{"compound": "Ti5MoNi4", "space_group": "P4/mmm", "method": "r²SCAN", "volume [Å³ per atom]": 13.9}
{"compound": "triclinic C4H14N2O16Se6Zn2", "space_group": "P-1", "method": "r2SCAN+rVV10", "volume [Å³ per atom]": 10.5, "lab value": "volume 10.74 Å³/atom (293 K, diffraction)"}
{"compound": "rhombohedral Cd3In2S6", "space_group": "R3", "method": "r2SCAN+rVV10", "volume [Å³ per atom]": 25.7}
{"compound": "Ca5Ag2N2", "space_group": "C2/m", "method": "r2SCAN+rVV10", "volume [Å³ per atom]": 24.9}
{"compound": "tetragonal La2Ru4Ge3P", "space_group": "P4mm", "method": "r²SCAN", "volume [Å³ per atom]": 18.4}
{"compound": "tetragonal Ca2Ir2GeSi", "space_group": "P4mm", "method": "r²SCAN", "volume [Å³ per atom]": 20.0}
{"compound": "Tb2Ni3B6", "space_group": "Cmmm", "method": "r²SCAN", "volume [Å³ per atom]": 10.5}
{"compound": "tetragonal EuPt2Si2", "space_group": "I4/mmm", "method": "r²SCAN", "volume [Å³ per atom]": 17.8}
{"compound": "monoclinic Pd8As2Se", "space_group": "C2/m", "method": "r²SCAN", "volume [Å³ per atom]": 15.7}
{"compound": "tetragonal Cr5B2P", "space_group": "I4/mcm", "method": "r²SCAN", "volume [Å³ per atom]": 10.1}
{"compound": "trigonal BaMgAu2Si2", "space_group": "P-3m1", "method": "r²SCAN", "volume [Å³ per atom]": 21.6}
{"compound": "Ba4Sr", "space_group": "I4/m", "method": "r²SCAN", "volume [Å³ per atom]": 65.1}
{"compound": "orthorhombic PdU2S4", "space_group": "Fdd2", "method": "r²SCAN", "volume [Å³ per atom]": 21.6, "lab value": "volume 21.10 Å³/atom (diffraction)"}
{"compound": "monoclinic Na3Th2PaTe6", "space_group": "C2/m", "method": "r2SCAN+rVV10", "volume [Å³ per atom]": 31.9}
{"compound": "CoPdSe3", "space_group": "P-1", "method": "r²SCAN", "volume [Å³ per atom]": 19.2}
{"compound": "monoclinic Ba2PH", "space_group": "P21/c", "method": "r2SCAN+rVV10", "volume [Å³ per atom]": 29.2}
{"compound": "tetragonal K2Na2SeS", "space_group": "P4mm", "method": "r2SCAN+rVV10", "volume [Å³ per atom]": 26.8}
{"compound": "tetragonal Ru2GaB2", "space_group": "I4/mmm", "method": "r²SCAN", "volume [Å³ per atom]": 10.8}
{"compound": "tetragonal ordered SrIn2.5Al1.5", "space_group": "P-4m2", "method": "r²SCAN", "volume [Å³ per atom]": 26.4}
{"compound": "tetragonal RbTl(HF2)2", "space_group": "I422", "method": "r²SCAN", "volume [Å³ per atom]": 15.3}
{"compound": "rhombohedral Mn2ScZrS6", "space_group": "R3", "method": "r²SCAN", "volume [Å³ per atom]": 20.1}
{"compound": "orthorhombic C7H5Cl2NO2", "space_group": "P212121", "method": "r2SCAN+rVV10", "volume [Å³ per atom]": 11.6}
{"compound": "monoclinic Y2CoCrO6", "space_group": "P21/c", "method": "r2SCAN+U", "volume [Å³ per atom]": 10.6}
{"compound": "NbRhTe5", "space_group": "Cmcm", "method": "r2SCAN+rVV10", "volume [Å³ per atom]": 27.1}